AlInAg2Pd2Zr2 (P-4m2, no. 115) by DFT (r2SCAN) => mean density of states in a window of roughly ±0.2 eV centred on EF 0.392 states/eV per atom
ZrTa2C3 (Immm, no. 71) by MACE-MPA-0 (machine-learned potential) => V/N 11.7 Å^3/atom
beta′-molybdenum(VI) oxide (P21/c, no. 14), (001) plane strained biaxially by -2% by DFT (r2SCAN) => static relative permittivity 46.1 [lab value: unstrained MoO3 (phase not stated): static permittivity = 12 (77 K, at 10 kHz)]
Ti2WO6 (C2, no. 5) by MS-B86bl => magnetization M 0.21 Bohr magnetons per atom
CrCo5 (P4/mmm) by DFT-PBEsol => bulk modulus K 227 GPa
scandium niobate (C2/m, no. 12) by SevenNet-l3i5 (machine-learned potential) => heat of formation -3.01 eV per atom
C15 Cr2Zr by PET-OMAD-S (machine-learned potential) => V/N 14.6 Å^3/atom [lab value: volume = 15.65 Å³/atom (diffraction)]
MoPt (Pmma), +1% uniaxial strain along [001] by hybrid DFT (HSE06) => softest optical mode frequency at q = 0 (negative if unstable) 97.18 cm-1
CaLaIn4 (Imm2) by HISS => calculated energy gap 0.00 eV
ScCsC2S6 (R-3, no. 148) by DFT-PBEsol => bulk modulus K 25 GPa
Ca2AlNbO6 (Fm-3m) by MACE-MPA-0 (machine-learned potential) => V/N 11.7 Å^3/atom
BiIn2LaTe4 (P2/m, no. 10), (001) plane strained biaxially by +2.4% by DFT-PBEsol => softest optical mode frequency at q = 0 (negative if unstable) 22.34 cm-1
ZnCaSi2N4 (I-4, no. 82) by rMGGAC => electron band mass 0.37 mₑ
Ni2FeMgC (P4/mmm, no. 123), uniaxial ε_[100] = -1.5%, ε⊥ = 0 by DFT-PBEsol => mean density of states in a window of roughly ±0.2 eV centred on EF 0.484 states/eV per atom, maximum site-projected spin moment 0.297 μB, total energy per atom referenced to zero strain 2.891 meV per atom, σ_uniaxial (tensile > 0) -6.058 GPa
Co2NbB2 (I4/mmm, no. 139) by GAM => heat of formation -0.53 eV per atom
Sr4AsI5 (C2/m, no. 12) by PET-OMat-S (machine-learned potential) (remark: without LO-TO splitting) => ω_max(Γ) 151 cm-1
Ni2TiCa (P4/mmm, no. 123) by DFT-PBEsol => mean density of states in a window of roughly ±0.2 eV centred on EF 0.705 states/eV per atom, mean Fermi speed 3.225 10⁵ m/s, G_Hill 40.57 GPa, Hill Young's modulus EH 106.2 GPa, elastic modulus C11 142.9 GPa, elastic modulus C12 77.84 GPa
V4Mo (R-3m), at 16 GPa by DFT-PBEsol => V/N 12.5 Å^3/atom
ZnCdMg2Te4 (Amm2, no. 38) by DFT (r2SCAN) (remark: without LO-TO splitting) => ω_max(Γ) 267 cm-1
ordered Mg0.5Zn0.5O (I-42d, no. 122) by DFT (LDA) => calculated energy gap 2.16 eV [lab value: Mg0.5Zn0.5O (alloy): band gap = 4.5 eV (film, metastable solid solution)]
Hf2LaKO6 (P4/mmm, no. 123) by SevenNet-0 (machine-learned potential) => heat of formation -3.33 eV per atom
ZnBeTe2 (I-42d, no. 122) by DFT-PBEsol (remark: without LO-TO splitting) => ω_max(Γ) 478 cm-1
Pd2P (Fm-3m) by DFT-PBEsol => heat of formation -0.46 eV per atom
Ga2Se2Te (I41md, no. 109), (100) plane strained biaxially by +4.5% by DFT-PBEsol => V/N 30.3 Å^3/atom [lab value: unstrained Ga2Se2Te (I41md): volume = 28.26 Å³/atom (diffraction)]
ordered Mg0.25Zn0.75S (Amm2, no. 38) by DFT (LDA) => calculated direct band gap 2.039 eV [lab value: Mg0.25Zn0.75S (alloy, P63mc): band gap = 3.95 eV (film, 300 K, optical transmission)]
Cu2NiSr (R-3m, no. 166) by DFT-PBEsol => V/N 18.6 Å^3/atom
corundum-type vanadium(III) oxide, (10-10) plane strained biaxially by -2.4% by DFT-PBEsol => magnetization M 0.43 Bohr magnetons per atom
SiBiTe3 (R-3, no. 148) by HSE06+D3(BJ) => elastic modulus C13 18.24 GPa, elastic modulus C33 38.82 GPa, elastic modulus C44 20.41 GPa, polycrystalline Poisson's ratio ν (Hill average) 0.249
InSeH (P1) by GW (G0W0 from HSE06) => calculated direct band gap 2.658 eV
Co2NiZnN (P4/mmm) by hybrid DFT (HSE06) => mean density of states in a window of roughly ±0.4 eV centred on EF 0.149 states/eV per atom, near-EF spin polarization -20.70 %, maximum site-projected spin moment 1.645 μB
BiNaK2 (P63/mmc, no. 194) by DFT-PBEsol => V/N 38.8 Å^3/atom
Ir2NbHfCa (I-4m2, no. 119), in the CaTiNbIr2 lattice by vdW-DF-C09 => mean density of states in a window of roughly ±0.2 eV centred on EF 0.522 states/eV per atom